Crystal; Symmetry; Case; measured; Functional; Remark; Result
K₄CdP₂; R3̄m, rhombohedral; -; a = 5.681 Å (single crystal, single-crystal X-ray diffraction); PBEsol; -; "calculated density 2.259 g/cc; mean nearest-neighbour (NN) spacing 2.884 Å; unit-cell parameter a 5.608 Å; c lattice constant 26.79 Å; mean distance d_avg of the 2 nearest atoms from the Cd site 2.385 Å"
HgZn₃STe₃; P3m1, trigonal; +0.8% biaxial strain in the (10-10) plane; -; MACE-MPA-0 (machine-learned potential); -; "energy difference ΔE with respect to the unstrained lattice 0.817 meV atom⁻¹; average in-plane normal stress (+ tensile, − compressive) 0.561 GPa"
K2PbSb2; Ibam; -; -; r2SCAN; -; "calculated density 4.186 g/cc; mean nearest-neighbour (NN) spacing 3.194 Å; unit-cell parameter a 7.577 Å; cell parameter along the b axis 14.48 Å; c lattice constant 7.648 Å; mean distance d_avg of the 8 nearest atoms from the K site 3.793 Å"
AlGa₂PSb₂; I4̄m2, tetragonal; -; -; SevenNet-l3i5 (machine-learned potential); -; "single-crystal elastic constant C44 32.47 GPa; Poisson's ratio (Hill) 0.302; estimated Vickers hardness (empirical correlation) 3.988 GPa; longitudinal sound speed in the polycrystalline material 4.495 km/s; transverse sound velocity vt of the polycrystalline aggregate 2.396 km/s; ΘD (elastic) 267.2 K"
Ca₃Ni₂O₅; Immm, orthorhombic; -; -; r²SCAN+rVV10; -; formation energy per atom -2.40 eV/atom
HfNb₂TiN₂; Pm, monoclinic; -; -; r²SCAN+SOC; -; mean density of states in a window of roughly ±0.2 eV centred on EF 0.376 states/eV per atom
CaSnN₂; I4̄2d, tetragonal; -; -; r2SCAN; -; formation energy per atom -0.56 eV/atom
Lu₂Pd₂PBiO₂; P4mm, tetragonal; -; -; mBEEF; -; mean density of states in a window of roughly ±0.2 eV centred on EF 0.588 states/eV per atom
WHfZrO6; P312; -; -; LDA; -; mean density of states in a window of roughly ±0.2 eV centred on EF 0.735 states/eV per atom
TiIr₂; Cmmm, orthorhombic; -; -; PBEsol; -; volume per atom 14.3 Å3/atom
K₂NbO₃F; I4mm, tetragonal; -; -; vdW-DF3-opt1; -; volume per atom 15.1 Å3/atom
Zr₂SnS₆; C2/m, monoclinic; -; -; rVV10; -; formation energy per atom -1.27 eV/atom
CaCdSn₂O₆; Imm2, orthorhombic; -; -; r²SCAN+D3(BJ); -; formation energy per atom -2.10 eV/atom
BaAg₂O₂; I4₁/amd, tetragonal; -; -; r2SCAN; without LO-TO splitting; maximum zone-center phonon frequency (no LO-TO splitting) 518 1/cm
Ni₃Ge; P6₃/mmc, hexagonal; -2.4% uniaxial strain along [1-100]; -; r2SCAN; -; volume per atom 10.9 Å3/atom
AlB₄P₄Sb; I4̄, tetragonal; -; -; r2SCAN; -; "calculated density 3.643 g/cc; mean nearest-neighbour (NN) spacing 2.054 Å; unit-cell parameter a 7.669 Å; c lattice constant 4.896 Å; mean distance d_avg of the 4 nearest atoms from the Al site 2.321 Å"
MgZn₂Hg₂Te₅; Imm2, orthorhombic; -; -; r²SCAN+rVV10; -; average electron effective mass 0.07 m_e
TaTiC₂; P4/mmm, tetragonal; -; -; PBEsol; -; "mean density of states in a window of roughly ±0.2 eV centred on EF 0.294 states/eV per atom; mean magnitude of the group velocity on the Fermi surface 6.891 10⁵ m/s; directionally averaged bare plasma frequency 6.232 eV; unscreened plasma energy in the basal plane 6.224 eV; c-axis unscreened plasma energy 6.250 eV; orientationally averaged ρλ figure of merit 9.456 10⁻¹⁶ Ω m²"
ordered Zn₀.₇₅Cd₀.₂₅S; P4̄3m, cubic; -; -; PBEsol; -; "wavenumber of the lowest-lying optical phonon at the Brillouin zone centre (negative if imaginary) 69.08 1/cm; ⟨ε∞⟩ 6.188; mean long-wavelength refractive index 2.488; refractive index difference ne − no 0.000"
Ir₄PdAuZn₆; I4/mmm, tetragonal; -1% uniaxial strain along [001]; -; HSE06; -; "mean density of states in a window of roughly ±0.4 eV centred on EF 0.278 states/eV per atom; energy difference ΔE with respect to the unstrained lattice 0.681 meV atom⁻¹; uniaxial normal stress (compression negative) -1.675 GPa"
germanium carbide; P6̄m2, hexagonal; -3% biaxial strain in the (0001) plane; -; GFN1-xTB (tight binding); -; "energy difference ΔE with respect to the unstrained lattice 28.34 meV atom⁻¹; average in-plane normal stress (+ tensile, − compressive) -12.64 GPa"
Ga₆Se₅S; P3m1, trigonal; -; -; HSE06+D3(BJ); without LO-TO splitting; maximum zone-center phonon frequency (no LO-TO splitting) 340 1/cm
Al₂S₂Se; I4₁md, tetragonal; -; -; TASK; -; orientationally averaged effective hole mass (harmonic average) 2.255 m_e
ordered PtI₀.₅Br₁.₅; P1, triclinic; -; -; PBEsol; -; wavenumber of the lowest-lying optical phonon at the Brillouin zone centre (negative if imaginary) 28.89 1/cm